We ran hybrid DFT (HSE06) on ordered Ba0.5Sr0.5ZrO3 (I4mm) and found that its formation energy is -3.39 eV per atom.

When Hf3Se2 (001) (I4/mmm) is calculated with r2SCAN+rVV10, the work function is 3.98 eV.

We ran hybrid DFT (HSE06) on CaAsP2 (P-1) and found that its density is 3.47 g/cm³ and its energy above competing phases is 39 meV/atom.

We ran Boltzmann equation in r2SCAN on Al2BeO4 (Pnma) and found that its share of the lattice thermal conductivity that is tunnelling between modes at 300 K by the Boltzmann equation in r2SCAN is 3.00 %, its ratio of the best direction's lattice thermal conductivity to the worst's at 300 K by the Boltzmann equation in r2SCAN is 1.71, its lattice thermal conductivity in its worst direction at 300 K by the Boltzmann equation in r2SCAN is 20.14 W/(m K), its mean width of the phonons, as a share of their frequency, at 300 K by the Boltzmann equation in r2SCAN is 0.60 % and its mean lattice thermal conductivity in r2SCAN at 300 K is 28.3 W/(m K). Measurements on it find a thermal conductivity of 0.23 W/(cm K) (alexandrite, 300 K).

When TaGaO4 (Pnc2) is calculated with Boltzmann equation in r2SCAN, the share of the lattice thermal conductivity that is tunnelling between modes at 300 K by the Boltzmann equation in r2SCAN is 7.38 %, the ratio of the best direction's lattice thermal conductivity to the worst's at 300 K by the Boltzmann equation in r2SCAN is 1.50, the lattice thermal conductivity in its worst direction at 300 K by the Boltzmann equation in r2SCAN is 5.05 W/(m K), the mean width of the phonons, as a share of their frequency, at 300 K by the Boltzmann equation in r2SCAN is 2.49 %, the mean lattice thermal conductivity at 300 K by the Boltzmann equation in r2SCAN is 6.70 W/(m K) and the mean lattice thermal conductivity in r2SCAN at 300 K in grains of 20 nm is 3.08 W/(m K).

We ran DFT (r2SCAN) on Ga2CaP2 (P6_3/mmc) and found that its lattice thermal conductivity along a at 300 K by the Boltzmann equation in r2SCAN is 10.76 W/(m K), its lattice thermal conductivity along b at 300 K by the Boltzmann equation in r2SCAN is 10.76 W/(m K), its lattice thermal conductivity along c at 300 K by the Boltzmann equation in r2SCAN is 7.80 W/(m K), its free path beyond which half of the heat is carried at 300 K by the Boltzmann equation in r2SCAN is 47.3 nm, its mean lattice thermal conductivity with one isotope of each element at 300 K by the Boltzmann equation in r2SCAN is 10.02 W/(m K) and its share of the heat-carrying phonons' scattering that is by four-phonon collisions at 300 K by the Boltzmann equation in r2SCAN is 4.8 %.

When CsZnTiOF5 (Imma) (temperature: 600, doping: 21) is calculated with r2SCAN's bands with HSE06's correction to the gap (with spin-orbit coupling), the computed band gap with spin-orbit coupling, negative for an overlap is 4.95 eV.

When InCo2Gd (Pmma) is calculated with DFT (r2SCAN), the magnetic moment is 0.00 μB per atom.

When Rb3Au7 (Cmmm) is calculated with DFT (r2SCAN), the volume is 27.5 Å³ per atom. Measurements on it find a volume of 26.89 Å³/atom (diffraction).

We ran r2SCAN+U on V5Sr3O12 (Ia-3d) and found that its volume is 12.9 Å³ per atom.

We ran hybrid DFT (HSE06) on SnCdSbP (Cc) and found that its lattice thermal conductivity in its best direction at 300 K by the Boltzmann equation in HSE06 is 7.78 W/(m K).

We ran r2SCAN+rVV10 on Ba2SrThTe7 (Imm2) and found that its shear modulus is 16 GPa and its Young's modulus is 41 GPa.

When Hf2Ti3N4 (P-3m1) is calculated with DFT (r2SCAN), the density is 8.96 g/cm³, the energy above competing phases is 65 meV/atom, the cohesive energy is 6.84 eV/atom and the states at Fermi level is 0.37 per eV per atom.

When ZrBaN2 (P4/nmm) is calculated with a thermal average over PBEsol's bands (fitted to HSE06's), the electrons' conductivity mass is 0.30 mₑ.

When Cd2MgTe3 (Cc) is calculated with r2SCAN with the gap of HSE06, with independent particles, the film's extinction coefficient k at 193 nm is 2.02 and the film's refractive index n at 193 nm is 2.09.

We ran r2SCAN+rVV10 on ZnHg2S3 (Cmc2_1) and found that its lattice thermal conductivity along a at 300 K by the Boltzmann equation in r2SCAN is 0.56 W/(m K), its lattice thermal conductivity along b at 300 K by the Boltzmann equation in r2SCAN is 0.59 W/(m K), its lattice thermal conductivity along c at 300 K by the Boltzmann equation in r2SCAN is 0.88 W/(m K), its free path beyond which half of the heat is carried at 300 K by the Boltzmann equation in r2SCAN is 13.9 nm, its mean lattice thermal conductivity with one isotope of each element at 300 K by the Boltzmann equation in r2SCAN is 0.68 W/(m K) and its share of the heat-carrying phonons' scattering that is by four-phonon collisions at 300 K by the Boltzmann equation in r2SCAN is 37.7 %.

We ran r2SCAN+rVV10 on SnLa2O5 (C2/c) and found that its shear modulus is 33 GPa and its Young's modulus is 85 GPa.

When Ag2SrSiSe4 (I222) is calculated with r2SCAN+rVV10 with independent particles and HSE06's gap, where absorption reaches 1 per μm (remark: by direct transitions alone, 1.38 eV above the indirect gap), the photon energy at which absorption reaches 1 per μm is 2.35 eV.

We ran DFT (r2SCAN) on SnNbTi2 (Cmcm) and found that its mean ε2 of the transitions between bands from 800 to 2500 nm is 38.1, its mean absorption of a small sphere in water from 700 to 1350 nm is 4.84 μm² per μm³ and its mean absorption of a small sphere in water from 400 to 700 nm is 12.7 μm² per μm³.

We ran r2SCAN+rVV10 on ordered LaTe0.75S0.25 (R-3m) and found that its mean ε2 of the transitions between bands from 800 to 2500 nm is 20.0, its mean absorption of a small sphere in water from 700 to 1350 nm is 21.5 μm² per μm³ and its mean absorption of a small sphere in water from 400 to 700 nm is 20.4 μm² per μm³.

We ran DFT (PBEsol) on Hf2ScSb (P4_2/mmc) and found that its bulk modulus is 104 GPa.

We ran r2SCAN+rVV10 on LiAsF6·H2O (110) (Imma) and found that its surface energy is 0.30 J/m².

We ran r2SCAN+U on Cu3Ba2O5 (Cmmm) and found that its computed least direct gap is 1.44 eV.

We ran DFT (r2SCAN) on ZnY2O4 (100) (C2/m) and found that its surface energy is 0.70 J/m².